We ran DFT (r2SCAN) on La₂YScO₆ [P3m1] (remark: doubtful) and found that its mean electron mass is 1.64 m_e. We ran DFT (PBEsol) on InAlN₂ [P3m1] (remark: without LO-TO splitting) and found that its top optical phonon is 707 cm-1. We ran hybrid DFT (HSE06) on RbCSeF₃ [P2₁/c] and found that its computed band gap is 4.86 eV. We ran DFT (LDA) on a 2D slab of InSe and found that its computed band gap is 1.65 eV. When Sn₂GeC [Pmm2] is calculated with DFT (LDA) (remark: doubtful: it includes the strain energy of another functional's geometry), the energy of formation is 0.63 eV/atom. We ran MACE-MPA-0 (machine-learned potential) on GaAlNP [Pmm2] (+1% uniaxial strain along [100], other dimensions held) and found that its energy relative to the unstrained cell is 0.815 meV/atom and its uniaxial stress, positive in tension is 1.698 GPa. When In2NAs [R3m] is calculated with DFT (r2SCAN), the volume is 21.5 Å³/atom. We ran PBE+D3(BJ) on TaPt3S2Se6 [Pm] (-1% biaxial strain in the (010) plane) and found that its volume is 20.0 Å³/atom. When CoPdNi [P3m1] is calculated with SevenNet-0 (machine-learned potential), the energy of formation is 0.10 eV/atom. We ran DFT (PBE) on CsCl-type AlIr and found that its mean Fermi velocity is 4.389 10⁵ m/s. In experiments on unstrained SiC (24-layer polytype, R3m), the volume is 10.37 Å³/atom (diffraction). When 24R-SiC (-1.2% uniaxial strain along [1-100]) is calculated with Tersoff (force field), the volume is 10.3 Å³/atom. We ran PET-MAD-S 1.6 (machine-learned potential) on In₂GaSb₃ [Imm2] (-3% uniaxial strain along [010]) and found that its energy relative to the unstrained cell is 6.143 meV/atom and its uniaxial stress, positive in tension is -1.964 GPa. We ran rSCAN on Ni₆BSi₂ [P6̄2m] and found that its density of states within about 0.2 eV of the Fermi level is 0.426 states/eV per atom. When a 2D slab of Bi₂SeTe₂ (-1% uniaxial strain in its plane, at right angles to a shortest lattice vector) is calculated with DFT (r2SCAN) (remark: doubtful: the k-points may have missed a band edge, or a crossing of bands), the hole mass (harmonic mean over directions) is 0.563 m_e. We ran DFT (PBE) on Al₂TaNbO₈ [Cm] and found that its hole mass (harmonic mean over directions) is 2.925 m_e. When Sn₃Si₅ [Pm] is calculated with DFT (PBE), the elastic Debye temperature is 352.3 K. We ran PET-OMAD-S+D3(BJ) (machine-learned potential) on Ga2AlSb3 [C2221] and found that its shear modulus (Hill average) is 27.19 GPa, its Young's modulus (Hill average) is 69.87 GPa, its Poisson's ratio (Hill average) is 0.285, its Vickers hardness (empirical estimate) is 4.106 GPa, its longitudinal speed of sound in a polycrystal is 4.128 km/s and its transverse speed of sound in a polycrystal is 2.264 km/s. When CdZnSSe [R3m] is calculated with Stillinger-Weber (force field), the bulk modulus is 68 GPa. When W₆Ir₅Pt [Pmm2] (at 10 GPa) is calculated with DFT (r2SCAN), the longest distance from Ir to its first shell of neighbours is 2.790 Å and the change in volume is -2.636 %. We ran DFT (PBE) on AlSc₂N₃ [Immm] (at 6 GPa) and found that its lattice constant a is 3.059 Å, its lattice constant b is 4.420 Å, its lattice constant c is 9.158 Å, its density is 4.262 g/cm³, its mean distance to the nearest neighbour is 2.124 Å and its mean distance from the Al site to its 6 nearest neighbours is 2.128 Å. When Sn₃GeO₈ [Cm] is calculated with DFT (PBEsol), the energy of formation is -1.67 eV/atom. When InAlPAs [Pmn21] is calculated with B3LYP, the computed band gap is 2.10 eV. We ran DFT (PBE) on Cd₂HgSe₃ [P3m1] and found that its bulk modulus is 45 GPa. We ran PBE+U on KNaFeF4 [I4mm] and found that its largest spin moment on one atom is 3.621 μB. When Li2CuN [P3m1] is calculated with PET-MAD-S 1.6 (machine-learned potential), the volume is 10.7 Å³/atom. We ran DFT (PBEsol) on antifluorite Mg₂Pb (-1% uniaxial strain along [110]) (remark: without LO-TO splitting) and found that its top optical phonon is 207 cm-1. When Sn₃Ge₅ [P3m1] is calculated with PET-OMat-S (machine-learned potential), the volume is 28.6 Å³/atom. We ran PET-OMat-S+D3(BJ) (machine-learned potential) on MgCdTe₂ [P3m1] and found that its lowest optical phonon at the zone centre (negative if imaginary) is 28.24 cm⁻¹. We ran DFT (PBEsol) on In₂Ga₃Al₃N₈ [Pm] (-0.5% biaxial strain in the (100) plane) and found that its longest distance from In to its first shell of neighbours is 2.148 Å and its strain normal to the (100) plane is 0.422 %. We ran LDA+U on MnGa2O4 [Fd-3m] (remark: doubtful) and found that its hole mass (harmonic mean over directions) is 2.779 m_e. We ran r2SCAN+rVV10 on TaWS₂Se₂ [P3m1] (-0.75% biaxial strain in the (0001) plane) and found that its energy relative to the unstrained cell is 1.911 meV/atom and its mean in-plane stress, positive in tension is -1.988 GPa. We ran DFT (PBE) on AuCo₂Sn [P6̄m2] (spins alternating (10-10) planes) and found that its net moment is 0.00 μB/atom.